At the r²SCAN+rVV10 level, YI3 (space group R-3) shows an rms atomic displacement of yttrium per Cartesian direction at 298 K of 0.145 Å and an rms atomic displacement of iodine per Cartesian direction at 298 K of 0.165 Å. At the r²SCAN+rVV10 level, InMnCuSe3 (space group Cm) (at 300 K) shows a lattice thermal conductivity κ_L in the a direction of 4.5 W m-1 K-1, a phonon thermal conductivity along b of 5.2 W m-1 K-1 and a c-axis lattice thermal conductivity of 4.3 W m-1 K-1. According to r²SCAN + spin-orbit coupling, positive charge carriers (holes) in AuGe2S2 (space group C2/m) (remark: The undoped crystal's own electrons and holes change the coefficient by 10 μV/K or more up to 10²¹ per cm³ at 300 K, up to 10²¹ at 600 K and up to 10²¹ at 900 K, and the second set's often at heavier doping and lower temperature too. Those values hang on the overlap, and on giving electrons and holes the same relaxation time. r2SCAN can close a real gap. HSE06 gives these bands no gap) has a S (300 K, doping 1e+18 cm⁻³) of 20 μV/K, a S (300 K, doping 1e+19 cm⁻³) of 20 μV/K, a S (300 K, doping 1e+20 cm⁻³) of 20 μV/K and a S (300 K, doping 1e+21 cm⁻³) of 12 μV/K. According to HSE06 + spin-orbit coupling, positive charge carriers (holes) in InCd2AgS4 (space group I-42m) has a S (900 K, doping 1e+18 cm⁻³) of 740 μV/K, a S (900 K, doping 1e+19 cm⁻³) of 542 μV/K, a S (900 K, doping 1e+20 cm⁻³) of 346 μV/K and a S (900 K, doping 1e+21 cm⁻³) of 167 μV/K. According to r²SCAN, SrZn2N2 (space group P-3m1) has a calculated minimum vertical gap between the valence and conduction bands of 0.94 eV. Experimentally, it has a band gap of 1.6 eV (powder). According to r²SCAN, Mg2SiO4 (space group P-3m1) has a highest LO frequency of the IR-active modes of 1085 cm^-1. At the HSE06 + spin-orbit coupling level, CB electrons in orthorhombic BaSiO3 shows a S (600 K, doping 1e+18 cm⁻³) of -476 μV/K, a S (600 K, doping 1e+19 cm⁻³) of -281 μV/K and a S (600 K, doping 1e+20 cm⁻³) of -113 μV/K. According to HSE, CaTaNbO6 (space group P-31c) has an ε_inf of 3.92, an optical refractive index of 1.98, a linear birefringence of 0.338, a reflectance R (hν < E_g) of 0.108 and an electronic polarizability α_e of 14.1 Å³ per formula unit. According to r²SCAN and r²SCAN+rVV10, GaAl3Sb4 (space group P-43m) has an ε_inf of 11.2, a lattice contribution to the static dielectric constant of 1.28, an optical refractive index of 3.35, a linear birefringence of 0.000, a reflectance R (hν < E_g) of 0.291 and an electronic polarizability α_e of 42.8 Å³ per formula unit. At the r²SCAN level, MgSrSF2 (space group P4mm) (remark: signs depend on the cell's orientation) shows a piezoelectric coefficient d15 of -4.2 pC/N, a piezoelectric coefficient d31 of -15.6 pC/N and a piezoelectric coefficient d33 of 47.8 pC/N. According to PBEsol + spin-orbit coupling, Ti7TaN8 (space group Fm-3m) has a Tc with μ* = 0.10 of 17 K and a Tc with μ* = 0.16 of 10 K. According to PBEsol+U, RuSnCrO6 (space group P4_2nm) has a largest thickness-shear coupling k² of 0.3 %, a thin-film piezo coefficient e31f (max.) of 0.30 C m⁻² and an energy harvesting figure of merit in the optimum orientation of 0.48 GPa.